Computed values

BaIrIn2 (Cmcm), +1% biaxial strain in the (001) plane | PBEsol | V/N 25.3 Å3/atom [experiment: unstrained BaIrIn2 (Cmcm): volume 25.71 Å³/atom (diffraction)]
MoNbW$_{5}$ (No. 42), under biaxial strain of +1% in the (010) plane | r2SCAN | V/N 16.3 Å3/atom
C$_{2}$H$_{4}$O$_{2}$SSe (No. 7) | rVV10 | lowest q = 0 optical phonon frequency ν$_{opt}$ (minus sign if imaginary) 33.34 cm^-1
Br$_{2}$GeLa$_{2}$ (No. 164) | PET-OMAD-S+D3(BJ) (machine-learned potential) (remark: doubtful: it relaxed to a cell whose proportions differ from the given one's by over 8%) | B$_{0}$ 33 GPa